First-principles data

Formula, Space group, Case, Theory, Remark, Result, measured
MgY4Se7, "Cm, monoclinic", +1% [010] uniaxial strain, DFT (r2SCAN), -, strain-induced change in total energy 0.863 meV/atom; uniaxial stress σ (positive in tension) 1.099 GPa, -
GaN, R3m, -0.8% biaxial strain in the (0001) plane, DD-PBE0, -, calculated energy gap 3.3 eV, unstrained GaN (P63mc): band gap = 3.4 eV (bulk)
V2O5, "P-1, triclinic", -, hybrid DFT (HSE06), doubtful: it relaxed to a cell whose proportions differ from the given one's by over 8%, calculated energy gap 3.7 eV, "V2O5 (Pmmn): optical gap = 2.31 eV (powder, diffuse reflectance)"
In2PAs, C2/m, -, HISS+SOC, -, calculated energy gap 0.0 eV, -
Ta2PtGa3, R-3m, -, DFT (PBEsol), -, elastic stiffness c33 380.8 GPa; elastic stiffness c44 97.58 GPa; Poisson's ratio (Hill) 0.294; isotropic aggregate V_P 4.833 km/s; polycrystalline transverse sound velocity 2.612 km/s; θ_D^el 350.1 K, -
Ga2Al2Te5Se, "P1, triclinic", -, PET-MAD-S 1.6+D3(BJ) (machine-learned potential), -, E_form -0.5 eV per atom, -
Pt9Al2Sn, "P-3m1, trigonal", -, PET-OMat-S (machine-learned potential), without LO-TO splitting, top zone-centre optical mode 224 cm⁻¹, -
Ti4O, Pm-3m, -, TM, -, E_form -1.2 eV per atom, -
Na2BaSrAs2, "P-4m2, tetragonal", -, PET-OMat-S+D3(BJ) (machine-learned potential), -, mixing enthalpy with respect to F-43m NaSrAs and F-43m NaBaAs 5.732 meV/atom, -
InBiS2, "C2/m, monoclinic", external pressure of 4 GPa, hybrid DFT (HSE06), -, average volume per atom 24 Å3/atom, -
1T-CrSe2, -, -, hybrid DFT (HSE06), -, magnetic moment per atom 0.8 μB/atom, -
MgInF6, "Fm-3m, cubic", -, PET-MAD-S 1.6 (machine-learned potential), -, G_VRH 26.89 GPa; modulus of elasticity (Hill average) 71.86 GPa; elastic stiffness c11 172.1 GPa; elastic stiffness c12 23.78 GPa; elastic stiffness c44 11.42 GPa; Poisson's ratio (Hill) 0.336, -
C2N2, "Pbca, orthorhombic", -, r2SCAN+D3(BJ), without LO-TO splitting, top zone-centre optical mode 2398 cm⁻¹, "highest zone-centre phonon = 2340 cm⁻¹ (20 K, Raman spectroscopy)"
PtZn2, P-3m1, -, vdW-DF-C09, -, lowest zone-center optical phonon frequency (negative if imaginary) 67.97 cm⁻¹, -
CdZnSi2Sb2P2, "C2, monoclinic", -, SCAN+rVV10, -, average volume per atom 24 Å3/atom, -
SrMgTiPt2, I-4m2, -, DFT (r2SCAN), -, DOS within ~0.2 eV of E_F 0.794 states/eV per atom, -
MoP2, "Cmc2_1, orthorhombic", -0.5% [100] uniaxial strain, hybrid DFT (HSE06), -, average volume per atom 14 Å3/atom, -
Sn3Si2, "I4_1/amd, tetragonal", -, MACE-MPA-0 (machine-learned potential), without LO-TO splitting, top zone-centre optical mode 323 cm⁻¹, -
NbO, "Pm-3m, cubic", +3% (110) biaxial strain, DFT-LDA, -, lowest zone-center optical phonon frequency (negative if imaginary) 131.7 cm⁻¹, -
NbWO4, "P-42_1m, tetragonal", -, DFT (r2SCAN), -, E_form -2.4 eV per atom, -
RuAgCu2, Pmm2, -, mBEEF, -, average volume per atom 13 Å3/atom, -
MoN2, "P-6m2, hexagonal", -1% (0001) biaxial strain, PET-MAD-S 1.6 (machine-learned potential), without LO-TO splitting, top zone-centre optical mode 1362 cm⁻¹, -
SiGe7, "I-42m, tetragonal", -, GFN1-xTB (tight binding), -, lowest zone-center optical phonon frequency (negative if imaginary) 66.60 cm⁻¹, -
In6AlN6Sb, "R3m, rhombohedral", -, DFT (r2SCAN), -, average volume per atom 17 Å3/atom, -
rock-salt YSb, Fm-3m, -, LAK, -, average volume per atom 31 Å3/atom, volume = 29.28 Å³/atom (diffraction)
TiSn3SSe7, "P3m1, trigonal", -, HSE06+D3(BJ), -, calculated E_g (direct) 0.959 eV; direction-averaged hole mass m_h (harmonic mean) 0.675 m0, -
Ti2NbRuAl4, "Pmmm, orthorhombic", -, LAK, -, DOS within ~0.2 eV of E_F 0.638 states/eV per atom, -
TiRu7, "P-6m2, hexagonal", -, DFT (r2SCAN), -, theoretical density 11.38 g/cm³; mean NN distance 2.644 angstrom; a-axis length 2.721 angstrom; lattice parameter c 17.20 angstrom; mean distance between the titanium site and the 12 closest atoms 2.728 angstrom, -
BaPt4O8, "R-3m, rhombohedral", -, DFT (PBEsol), -, average volume per atom 16 Å3/atom, -
monoclinic Cu2SiS3, "Cc, monoclinic", +1.5% (001) biaxial strain, hybrid DFT (HSE06), -, calculated energy gap 2.4 eV, unstrained Cu2SiS3 (Cc): band gap = 2.56 eV (powder)
Fr2ZnTe2, "Ibam, orthorhombic", -, r2SCAN+SOC, -, calculated energy gap 2.0 eV, -
NbRuP, "F-43m, cubic", -, DFT (r2SCAN), -, average volume per atom 16 Å3/atom, -